{"compound": "Ca3Mg2In3", "space_group": "Immm", "method": "DFT-r2SCAN", "remark": "metallic, and in good metals electrons carry most of the heat", "K/G": 1.37, "compressional wave velocity [km s⁻¹]": 4.23, "transverse wave speed c_T [km s⁻¹]": 2.57, "Debye-averaged speed of sound [km s⁻¹]": 2.84, "characteristic Debye temperature Θ [K]": 284, "minimum lattice thermal conductivity [W/m-K]": 0.59}
{"compound": "hexagonal Zr₆FeAg₂", "space_group": "P6̄2m", "method": "DFT-r2SCAN", "remark": "metallic, and in good metals electrons carry most of the heat", "K/G": 3.54, "compressional wave velocity [km s⁻¹]": 4.37, "transverse wave speed c_T [km s⁻¹]": 1.98, "Debye-averaged speed of sound [km s⁻¹]": 2.23, "characteristic Debye temperature Θ [K]": 243, "minimum lattice thermal conductivity [W/m-K]": 0.62}
{"compound": "monoclinic C₁₀H₁₆Cl₂N₄", "space_group": "C2/c", "method": "r2SCAN+rVV10", "K/G": 2.49, "compressional wave velocity [km s⁻¹]": 3.98, "transverse wave speed c_T [km s⁻¹]": 2.04, "Debye-averaged speed of sound [km s⁻¹]": 2.28, "characteristic Debye temperature Θ [K]": 321, "minimum lattice thermal conductivity [W/m-K]": 1.0}
{"compound": "stannite Ag₂ZnSnTe₄", "method": "r2SCAN+rVV10", "K/G": 3.18, "compressional wave velocity [km s⁻¹]": 3.32, "transverse wave speed c_T [km s⁻¹]": 1.56, "Debye-averaged speed of sound [km s⁻¹]": 1.76, "characteristic Debye temperature Θ [K]": 166, "minimum lattice thermal conductivity [W/m-K]": 0.36}
{"compound": "monoclinic Ag₃Zn₂F₈", "space_group": "C2/m", "method": "DFT-r2SCAN", "K/G": 2.70, "compressional wave velocity [km s⁻¹]": 2.86, "transverse wave speed c_T [km s⁻¹]": 1.43, "Debye-averaged speed of sound [km s⁻¹]": 1.60, "characteristic Debye temperature Θ [K]": 196, "minimum lattice thermal conductivity [W/m-K]": 0.54}
{"compound": "Sc5RuPd4", "space_group": "P4/mmm", "method": "DFT-r2SCAN", "remark": "metallic, and in good metals electrons carry most of the heat", "K/G": 2.57, "compressional wave velocity [km s⁻¹]": 5.20, "transverse wave speed c_T [km s⁻¹]": 2.63, "Debye-averaged speed of sound [km s⁻¹]": 2.95, "characteristic Debye temperature Θ [K]": 338, "minimum lattice thermal conductivity [W/m-K]": 0.86}
{"compound": "tetragonal Sc₄MgAl₃", "space_group": "P4/mmm", "method": "DFT-r2SCAN", "remark": "metallic, and in good metals electrons carry most of the heat", "K/G": 1.58, "compressional wave velocity [km s⁻¹]": 6.80, "transverse wave speed c_T [km s⁻¹]": 3.99, "Debye-averaged speed of sound [km s⁻¹]": 4.42, "characteristic Debye temperature Θ [K]": 485, "minimum lattice thermal conductivity [W/m-K]": 1.1}
{"compound": "hexagonal rhenium diboride", "measured": "mean speed of sound = 5.164 km/s (hexagonal ReB2 type, 295 K, resonant ultrasound spectroscopy), Debye temperature = 738 K (polycrystal, 300 K, from elastic constants, resonant ultrasound spectroscopy)", "method": "DFT-r2SCAN", "remark": "metallic, and in good metals electrons carry most of the heat", "K/G": 1.22, "compressional wave velocity [km s⁻¹]": 7.66, "transverse wave speed c_T [km s⁻¹]": 4.79, "Debye-averaged speed of sound [km s⁻¹]": 5.28, "characteristic Debye temperature Θ [K]": 754, "minimum lattice thermal conductivity [W/m-K]": 2.2}
{"compound": "tetragonal Y₄Ni₃Al₁₆", "space_group": "P4/mmm", "method": "DFT-r2SCAN", "remark": "metallic, and in good metals electrons carry most of the heat", "K/G": 1.39, "compressional wave velocity [km s⁻¹]": 6.89, "transverse wave speed c_T [km s⁻¹]": 4.17, "Debye-averaged speed of sound [km s⁻¹]": 4.61, "characteristic Debye temperature Θ [K]": 529, "minimum lattice thermal conductivity [W/m-K]": 1.3}
{"compound": "hexagonal Sc₂PtAl₃", "space_group": "P6₃/mmc", "method": "DFT-r2SCAN", "remark": "metallic, and in good metals electrons carry most of the heat", "K/G": 1.44, "compressional wave velocity [km s⁻¹]": 6.31, "transverse wave speed c_T [km s⁻¹]": 3.79, "Debye-averaged speed of sound [km s⁻¹]": 4.19, "characteristic Debye temperature Θ [K]": 483, "minimum lattice thermal conductivity [W/m-K]": 1.2}
{"compound": "orthorhombic Rb₂Cr₃As₃", "space_group": "Amm2", "method": "DFT-r2SCAN", "remark": "metallic, and in good metals electrons carry most of the heat", "K/G": 1.54, "compressional wave velocity [km s⁻¹]": 3.59, "transverse wave speed c_T [km s⁻¹]": 2.12, "Debye-averaged speed of sound [km s⁻¹]": 2.35, "characteristic Debye temperature Θ [K]": 237, "minimum lattice thermal conductivity [W/m-K]": 0.50}
{"compound": "orthorhombic Y₃Pd₃In₂Sn", "space_group": "Amm2", "method": "DFT-r2SCAN", "remark": "metallic, and in good metals electrons carry most of the heat", "K/G": 2.52, "compressional wave velocity [km s⁻¹]": 4.34, "transverse wave speed c_T [km s⁻¹]": 2.21, "Debye-averaged speed of sound [km s⁻¹]": 2.48, "characteristic Debye temperature Θ [K]": 264, "minimum lattice thermal conductivity [W/m-K]": 0.63}
{"compound": "hexagonal VMoTe₄", "space_group": "P6̄m2", "method": "r2SCAN+rVV10", "K/G": 1.49, "compressional wave velocity [km s⁻¹]": 3.15, "transverse wave speed c_T [km s⁻¹]": 1.87, "Debye-averaged speed of sound [km s⁻¹]": 2.07, "characteristic Debye temperature Θ [K]": 209, "minimum lattice thermal conductivity [W/m-K]": 0.44}
{"compound": "tetragonal magnesium gallium selenide (MgGa₂Se₄)", "space_group": "P4̄2m", "method": "r2SCAN+rVV10", "K/G": 2.04, "compressional wave velocity [km s⁻¹]": 4.05, "transverse wave speed c_T [km s⁻¹]": 2.20, "Debye-averaged speed of sound [km s⁻¹]": 2.46, "characteristic Debye temperature Θ [K]": 250, "minimum lattice thermal conductivity [W/m-K]": 0.55}
{"compound": "HfRuRhZn", "space_group": "Pmmm", "method": "DFT-r2SCAN", "remark": "metallic, and in good metals electrons carry most of the heat", "K/G": 2.38, "compressional wave velocity [km s⁻¹]": 5.03, "transverse wave speed c_T [km s⁻¹]": 2.61, "Debye-averaged speed of sound [km s⁻¹]": 2.92, "characteristic Debye temperature Θ [K]": 353, "minimum lattice thermal conductivity [W/m-K]": 0.94}
{"compound": "orthorhombic BaAu₂GeS₄", "space_group": "C222₁", "method": "DFT-r2SCAN", "K/G": 2.51, "compressional wave velocity [km s⁻¹]": 2.94, "transverse wave speed c_T [km s⁻¹]": 1.50, "Debye-averaged speed of sound [km s⁻¹]": 1.68, "characteristic Debye temperature Θ [K]": 171, "minimum lattice thermal conductivity [W/m-K]": 0.39}
{"compound": "rhombohedral Ti₂Ru₃As₂", "space_group": "R3m", "method": "DFT-r2SCAN", "K/G": 2.39, "compressional wave velocity [km s⁻¹]": 6.13, "transverse wave speed c_T [km s⁻¹]": 3.18, "Debye-averaged speed of sound [km s⁻¹]": 3.55, "characteristic Debye temperature Θ [K]": 429, "minimum lattice thermal conductivity [W/m-K]": 1.1}
{"compound": "CsSmS2", "space_group": "P63/mmc", "method": "r2SCAN+rVV10", "K/G": 1.72, "compressional wave velocity [km s⁻¹]": 4.09, "transverse wave speed c_T [km s⁻¹]": 2.34, "Debye-averaged speed of sound [km s⁻¹]": 2.60, "characteristic Debye temperature Θ [K]": 250, "minimum lattice thermal conductivity [W/m-K]": 0.51}
{"compound": "Ti3Si", "space_group": "P42/n", "method": "DFT-r2SCAN", "remark": "metallic, and in good metals electrons carry most of the heat", "K/G": 1.84, "compressional wave velocity [km s⁻¹]": 7.24, "transverse wave speed c_T [km s⁻¹]": 4.07, "Debye-averaged speed of sound [km s⁻¹]": 4.52, "characteristic Debye temperature Θ [K]": 531, "minimum lattice thermal conductivity [W/m-K]": 1.3}
{"compound": "cubic Ni₄AgIn", "space_group": "F4̄3m", "method": "DFT-r2SCAN", "remark": "metallic, and in good metals electrons carry most of the heat", "K/G": 2.83, "compressional wave velocity [km s⁻¹]": 4.94, "transverse wave speed c_T [km s⁻¹]": 2.42, "Debye-averaged speed of sound [km s⁻¹]": 2.72, "characteristic Debye temperature Θ [K]": 344, "minimum lattice thermal conductivity [W/m-K]": 0.98}
{"compound": "monoclinic LiLaO₂", "space_group": "P2₁/c", "method": "DFT-r2SCAN", "K/G": 2.04, "compressional wave velocity [km s⁻¹]": 5.61, "transverse wave speed c_T [km s⁻¹]": 3.06, "Debye-averaged speed of sound [km s⁻¹]": 3.41, "characteristic Debye temperature Θ [K]": 430, "minimum lattice thermal conductivity [W/m-K]": 1.2}
{"compound": "K2Zr3OF12", "space_group": "R-3m", "method": "DFT-r2SCAN", "K/G": 1.67, "compressional wave velocity [km s⁻¹]": 5.31, "transverse wave speed c_T [km s⁻¹]": 3.06, "Debye-averaged speed of sound [km s⁻¹]": 3.40, "characteristic Debye temperature Θ [K]": 424, "minimum lattice thermal conductivity [W/m-K]": 1.1}
{"compound": "rhombohedral CaNi₃", "space_group": "R3̄m", "method": "DFT-r2SCAN", "remark": "metallic, and in good metals electrons carry most of the heat", "K/G": 2.16, "compressional wave velocity [km s⁻¹]": 5.45, "transverse wave speed c_T [km s⁻¹]": 2.92, "Debye-averaged speed of sound [km s⁻¹]": 3.26, "characteristic Debye temperature Θ [K]": 401, "minimum lattice thermal conductivity [W/m-K]": 1.1}
{"compound": "rhombohedral CaLaPTe", "space_group": "R3m", "method": "r2SCAN+rVV10", "K/G": 1.60, "compressional wave velocity [km s⁻¹]": 4.65, "transverse wave speed c_T [km s⁻¹]": 2.71, "Debye-averaged speed of sound [km s⁻¹]": 3.01, "characteristic Debye temperature Θ [K]": 289, "minimum lattice thermal conductivity [W/m-K]": 0.58}
{"compound": "orthorhombic Sc₃Pt₄Ge₄", "space_group": "Immm", "method": "DFT-r2SCAN", "remark": "metallic, and in good metals electrons carry most of the heat", "K/G": 2.33, "compressional wave velocity [km s⁻¹]": 4.82, "transverse wave speed c_T [km s⁻¹]": 2.52, "Debye-averaged speed of sound [km s⁻¹]": 2.82, "characteristic Debye temperature Θ [K]": 325, "minimum lattice thermal conductivity [W/m-K]": 0.83}
{"compound": "tetragonal Sc₂CoSn₂", "space_group": "I4₁/amd", "method": "DFT-r2SCAN", "remark": "metallic, and in good metals electrons carry most of the heat", "K/G": 1.71, "compressional wave velocity [km s⁻¹]": 4.99, "transverse wave speed c_T [km s⁻¹]": 2.86, "Debye-averaged speed of sound [km s⁻¹]": 3.18, "characteristic Debye temperature Θ [K]": 347, "minimum lattice thermal conductivity [W/m-K]": 0.80}
{"compound": "monoclinic Rb₅LiNiSi₂O₈", "space_group": "C2/c", "method": "r2SCAN+U", "K/G": 2.32, "compressional wave velocity [km s⁻¹]": 3.99, "transverse wave speed c_T [km s⁻¹]": 2.09, "Debye-averaged speed of sound [km s⁻¹]": 2.34, "characteristic Debye temperature Θ [K]": 268, "minimum lattice thermal conductivity [W/m-K]": 0.67}
{"compound": "TbIr2Ge2", "space_group": "P4/nmm", "method": "DFT-r2SCAN", "remark": "metallic, and in good metals electrons carry most of the heat", "K/G": 3.33, "compressional wave velocity [km s⁻¹]": 4.38, "transverse wave speed c_T [km s⁻¹]": 2.03, "Debye-averaged speed of sound [km s⁻¹]": 2.29, "characteristic Debye temperature Θ [K]": 261, "minimum lattice thermal conductivity [W/m-K]": 0.69}
{"compound": "monoclinic Ba₃Ga₂Se₆", "space_group": "C2/c", "method": "r2SCAN+rVV10", "K/G": 1.94, "compressional wave velocity [km s⁻¹]": 3.30, "transverse wave speed c_T [km s⁻¹]": 1.82, "Debye-averaged speed of sound [km s⁻¹]": 2.03, "characteristic Debye temperature Θ [K]": 195, "minimum lattice thermal conductivity [W/m-K]": 0.40}
{"compound": "monoclinic Sr₆RhAu", "space_group": "C2/m", "method": "r2SCAN+rVV10", "remark": "metallic, and in good metals electrons carry most of the heat", "K/G": 1.79, "compressional wave velocity [km s⁻¹]": 2.75, "transverse wave speed c_T [km s⁻¹]": 1.56, "Debye-averaged speed of sound [km s⁻¹]": 1.73, "characteristic Debye temperature Θ [K]": 147, "minimum lattice thermal conductivity [W/m-K]": 0.27}
{"compound": "rhombohedral cesium enneachlorodithallate(III) (Cs₃Tl₂Cl₉)", "space_group": "R3̄c", "method": "r2SCAN+rVV10", "K/G": 1.93, "compressional wave velocity [km s⁻¹]": 2.65, "transverse wave speed c_T [km s⁻¹]": 1.47, "Debye-averaged speed of sound [km s⁻¹]": 1.63, "characteristic Debye temperature Θ [K]": 156, "minimum lattice thermal conductivity [W/m-K]": 0.32}
{"compound": "orthorhombic potassium metaplumbate (K₂PbO₃)", "space_group": "Cmc2₁", "method": "DFT-r2SCAN", "K/G": 2.35, "compressional wave velocity [km s⁻¹]": 3.76, "transverse wave speed c_T [km s⁻¹]": 1.96, "Debye-averaged speed of sound [km s⁻¹]": 2.19, "characteristic Debye temperature Θ [K]": 247, "minimum lattice thermal conductivity [W/m-K]": 0.61}